| compound | symmetry | system | theory | calculated band gap [eV] | expt. |
|---|---|---|---|---|---|
| AlGaSb<sub>2</sub> | Pmc2<sub>1</sub>, No. 26 | - | LDA | 0.5 | - |
| AlInP<sub>2</sub> | P-4m2, No. 115 | at 2 GPa | LDA | 1.3 | Al0.5In0.5P (alloy, F-43m): smallest direct gap 2.69 eV (film, 5 K) |
| MgGa2HfO6 | R3 | - | GGA-PBEsol | 3.6 | - |
| Ca2BiSbO6 | R-3 | at 2 GPa | MN12-L | 3.3 | - |
| zinc-blende SiGe | - | under +1.5% shear between [001] and [110] | vdW-DF3-opt2 | 0.5 | Si0.5Ge0.5 (alloy, amorphous): optical gap 1.43 eV (film, hydrogenated a-Si,Ge:H, about 50 at.% Ge, magnetron sputtered, Tauc plot) |
| InAuIrHf | F-43m, No. 216 | - | LDA | 0.0 | - |
| Zn<sub>2</sub>CdMgS<sub>4</sub> | Cm, No. 8 | +0.8% isotropic strain within the (001) plane | HISS | 3.6 | - |
| alpha-elemental boron | R-3m, No. 166 | at 5 GPa | HSE06 | 2.0 | B (phase not stated) at ambient pressure: band gap 1.5 eV (300 K) |